{"compound": "cubic Li2AgAl", "space_group": "Fm-3m", "method": "DFT (PBEsol)", "remark": "without LO-TO splitting", "highest phonon wavenumber at q = 0 (without LO–TO splitting) [cm-1]": 409}
{"compound": "tetragonal YMnAs2", "space_group": "P4/nmm", "method": "SevenNet-0 (machine-learned potential)", "remark": "without LO-TO splitting", "highest phonon wavenumber at q = 0 (without LO–TO splitting) [cm-1]": 228}
{"compound": "orthorhombic Rb2SnO2", "space_group": "P212121", "method": "DFT (PBE)", "remark": "without LO-TO splitting", "highest phonon wavenumber at q = 0 (without LO–TO splitting) [cm-1]": 571}
{"compound": "orthorhombic W2S3Se", "space_group": "Pmm2", "system": "-1% strain applied along the [001] axis", "method": "PBE+D3(BJ)", "remark": "without LO-TO splitting", "highest phonon wavenumber at q = 0 (without LO–TO splitting) [cm-1]": 432}
{"compound": "orthorhombic TaTi3O8", "space_group": "Cmmm", "method": "PET-OMat-S (machine-learned potential)", "remark": "without LO-TO splitting", "highest phonon wavenumber at q = 0 (without LO–TO splitting) [cm-1]": 731}
{"compound": "BN", "space_group": "F-43m", "system": "-3% uniaxial strain along [111]", "method": "GFN1-xTB (tight binding)", "remark": "without LO-TO splitting", "highest phonon wavenumber at q = 0 (without LO–TO splitting) [cm-1]": 1083, "experiment": "unstrained BN (zinc blende (cubic), F-43m): highest zone-centre phonon 1056 cm⁻¹ (Raman scattering)"}
{"compound": "tetragonal Sr2GaSbO6", "space_group": "P4/mmm", "method": "DFT (PBE)", "remark": "without LO-TO splitting", "highest phonon wavenumber at q = 0 (without LO–TO splitting) [cm-1]": 702}
{"compound": "hexagonal PtSSe", "space_group": "P-6m2", "method": "PBE+D3(BJ)", "remark": "without LO-TO splitting", "highest phonon wavenumber at q = 0 (without LO–TO splitting) [cm-1]": 294}
{"compound": "trigonal Hf2TiNb3N6", "space_group": "P3m1", "method": "PET-OMAD-S (machine-learned potential)", "remark": "without LO-TO splitting", "highest phonon wavenumber at q = 0 (without LO–TO splitting) [cm-1]": 598}
{"compound": "hexagonal WMoS2Te2", "space_group": "P-6m2", "method": "optB88-vdW", "remark": "without LO-TO splitting", "highest phonon wavenumber at q = 0 (without LO–TO splitting) [cm-1]": 410}
{"compound": "hexagonal HCdOCl", "space_group": "P63mc", "system": "+2.4% [11-20] uniaxial strain, lateral dimensions fixed", "method": "DFT (PBE)", "remark": "without LO-TO splitting", "highest phonon wavenumber at q = 0 (without LO–TO splitting) [cm-1]": 3645}
{"compound": "orthorhombic Mg3ZnO4", "space_group": "Cmmm", "system": "-1.6% strain applied along the [010] axis", "method": "DFT (PBE)", "remark": "without LO-TO splitting", "highest phonon wavenumber at q = 0 (without LO–TO splitting) [cm-1]": 554}